Simulation summary

We ran MEAM (force field) on CoFe7 (Im-3m, no. 229) (-3% uniaxial deformation along [110]) and found that its atomic volume is 11.5 Å³/atom. We ran GGA-PBEsol on Al3AsSb2 (P3m1, no. 156) and found that its atomic volume is 27.1 Å³/atom. We ran GGA-PBE on NbTiCaBaO6 (P4mm, no. 99) (P = 10 GPa) and found that its atomic volume is 12.3 Å³/atom. We ran r²SCAN on Ruddlesden-Popper TiSr2O4 and found that its atomic volume is 13.7 Å³/atom. Experimentally, it has a volume of 13.58 Å³/atom (diffraction). We ran GGA-PBE on Pb3Al2Mn (R-3c, no. 167) and found that its atomic volume is 24.8 Å³/atom. We ran GGA-PBEsol on BiWO4 (I4_1/a, no. 88) and found that its atomic volume is 13.5 Å³/atom. We ran MACE-MPA-0 (machine-learned potential) on NbRuN2 (I4_1/amd, no. 141) and found that its atomic volume is 10.2 Å³/atom. When GaPt2Sb (Pmn2_1, no. 31) (biaxial ε∥ = +1.2%, (001) plane) is calculated with PET-OMAD-S (machine-learned potential), the atomic volume is 17.8 Å³/atom. We ran GGA-PBE on rock-salt ScN (biaxial ε∥ = -2%, (001) plane) and found that its atomic volume is 11.2 Å³/atom. Experimentally, unstrained ScN (Fm-3m) has a volume of 11.39 Å³/atom (diffraction). When GeSi2O6 (C222, no. 21) (biaxial ε∥ = +0.8%, (010) plane) is calculated with PET-OMAD-S (machine-learned potential), the atomic volume is 14.7 Å³/atom. We ran GGA-PBEsol on Co2Ge (Pnma, no. 62) and found that its atomic volume is 11.1 Å³/atom. When Cu3LiSi2 (P-3m1, no. 164) is calculated with PET-MAD-S 1.6 (machine-learned potential), the atomic volume is 14.2 Å³/atom.